MACE-MPA-0 (machine-learned potential) run on ZrPtSi2 [Pmn21] finished: volume = 15.7 Å³/atom
DFT (PBE) run on GaSb-I (remark: without LO-TO splitting) finished: highest zone-center phonon frequency = 209 cm-1; vs measured: highest zone-centre phonon 225.6 cm⁻¹ (zinc blende, Raman scattering)
DFT (PBEsol) run on trigonal GaInN₂ [P3m1] finished: volume = 13.4 Å³/atom
DFT (PBE) run on monoclinic InGaNSb [Cm] finished: lattice constant a = 5.591 Å, lattice constant b = 5.852 Å, lattice constant c = 5.758 Å, density = 6.404 g/cm³, mean distance to the nearest neighbour = 2.056 Å, β of the conventional cell = 118.2 °
DFT (r2SCAN) run on trigonal CoNiSbI [P3m1] finished: density of states within about 0.2 eV of the Fermi level = 0.649 states/eV per atom, mean Fermi velocity = 3.264 10⁵ m/s
DFT (PBEsol) run on orthorhombic Mg₄HfTiO₈ [P222₁], +0.8% equibiaxial strain in (001) finished: volume = 11.2 Å³/atom
hybrid DFT (HSE06) run on cubic Zn₃P₂ [Ia3̄] finished: calculated band gap = 1.12 eV; vs measured: Zn3P2 (P42/nmc): band gap 1.5 eV (300 K, direct)
DFT (r2SCAN) run on monoclinic AlIn₅NAs₅ [Pm] finished: mean distance from the N site to its 4 nearest neighbours = 2.253 Å